At the HSE06@PBE level, SrBaF2Cl2 [No. 74] (uniaxial strain ∥ [010]: -0.5%) shows a calculated VBM–CBM gap of 7.09 eV.
According to GGA-PBEsol, Li5SbO5 [No. 12] (remark: doubtful) has a mh* (harmonic average over directions) of 1.398 mₑ.
At the HSE level, Ge4STe3 [Pm] (+2% uniaxial strain along [001], other dimensions held) (remark: doubtful: the step to a band edge, which was taken from another method's bands, may not hold here) shows a calculated VBM–CBM gap of 0.65 eV.
According to DFT-LDA, AlBCSe [No. 156] has an average DOS within approximately ±0.2 eV of the Fermi level of 0.243 states/eV per atom and an average Fermi velocity of 9.805 10⁵ m/s.
According to GGA-PBE, GaY3N4 [No. 156] (remark: doubtful) has a mean electronic dielectric constant ε∞ of 7.065 and an orientationally averaged refractive index in the long-wavelength limit of 2.658.
At the MS2 level, D03 Fe3Ge shows an average DOS within approximately ±0.2 eV of the Fermi level of 0.842 states/eV per atom, an average Fermi velocity of 3.329 10⁵ m/s, a spin polarization ratio near the Fermi energy of -34.49 % and a maximum local spin moment of 2.448 μ_B. In the lab, Fe3Ge (Pm-3m) shows an ordered moment of 2.2 μB (for Fe, by magnetisation measurements).
According to DFT-LDA, Zn3SSe2 [No. 164] (remark: doubtful) has an average DOS within approximately ±0.2 eV of the Fermi level of 0.309 states/eV per atom.
At the optB88-vdW level, SrC2N2Se2 [C2/c] (on the lattice of SrC2N2S2) (remark: doubtful) shows a mh* (harmonic average over directions) of 1.442 mₑ.